| Crystal | Symmetry | System | lab value | Method | Volume [Å3/atom] |
|---|---|---|---|---|---|
| Ta4Al2CN | P-31m | - | - | PET-OMat-S (machine-learned potential) | 14 |
| alpha-C$_{3}$Mg$_{2}$ | - | -1% biaxial strain in the (001) plane | - | DFT (PBEsol) | 12 |
| Ti2ZnGa | P4/mmm | +1.2% biaxial strain in the (001) plane | - | AM05 | 15 |
| dry ice (CO$_{2}$) | - | at 2 GPa | CO2 (Pa-3) at ambient pressure: volume 14.82 Å³/atom (150 K, diffraction) | r2SCAN+D3(BJ) | 12 |
| CuK$_{2}$Li$_{2}$PdS$_{4}$ | Cm | - | - | MACE-MPA-0 (machine-learned potential) | 22 |
| Ag$_{4}$O$_{4}$STe | P2$_{1}$3 | at 10 GPa | - | DFT (PBEsol) | 14 |
| ordered AlAs$_{0.75}$Sb$_{0.25}$ | P-4m2 | - | - | MS1 | 25 |
| C$_{18}$H$_{12}$AgS$_{12}$ | P-1 | - | - | rVV10 | 13 |